Computed values

compound	symmetry	case	experiment	theory	remark	result
SnMgI4Br2	-	2D slab	-	HSE06	-	calculated band gap 2.09 eV
delafossite CoPdO2(11-20) surface	-	5.7 Å thick film	-	PET-MAD-S 1.6 (machine-learned potential)	-	surface energy 1.98 J/m²
1T-tin diselenide	P-3m1, No. 164	2D slab, number of layers: 5	-	PBE+D3(BJ)	-	mean distance to the nearest neighbour 2.731 Å; height between the outermost atoms 27.29 Å; mean spacing of the layers 6.023 Å
alpha-tin selenide	-	-	smallest direct gap = 1.07 eV (orthorhombic (GeS-type, Pnma), single crystal, 20 K, photoreflectance)	rVV10	-	calculated smallest direct gap 0.858 eV
thortveitite-type In2Ge2O7	C2/m	-	volume = 12.73 Å³/atom (300 K, diffraction)	PBEsol+D3	-	volume 13.1 Å³ per atom
In2AlSb3 (indium aluminum antimonide)	I-4m2, No. 119	(100) slab, 9.1 Å thick film	-	rev-vdW-DF2	-	electron affinity 4.03 eV
tetragonal tungsten disilicide(110) surface	-	11.3 Å thick film	-	SevenNet-l3i5 (machine-learned potential)	-	surface energy 1.69 J/m²
ZrTiN2	P4/mmm	(110) surface, 4.4 Å film	-	PBE	-	density of states within about 0.2 eV of the Fermi level 0.555 states/eV per atom
ordered Si0.5Sn0.125Ge0.375	Pm-3m, No. 221	-	-	PBE	doubtful: the cell and its end members may not have kept one structure	energy of mixing from SiSn and SiGe in the Fm-3m structure 42.59 meV/atom
PbSn	Pmma	(100) surface, 4.7 Å film	-	PBE+SOC	doubtful: it includes the strain energy of another functional's geometry	surface energy 0.25 J/m²
Ge2SiC	R3m, No. 160	P substitutional on Si, 1-in-7 replacement	-	SevenNet-l3i5 (machine-learned potential)	doubtful: it relaxed to a cell whose proportions differ from the given one's by over 8%	substitution energy -0.40 eV
YAlO3 (yttrium orthoaluminate)	R32, No. 155	-	YAlO3 (P63/mmc): volume = 12.34 Å³/atom (diffraction)	MACE-MPA-0 (machine-learned potential)	-	volume 11.7 Å³ per atom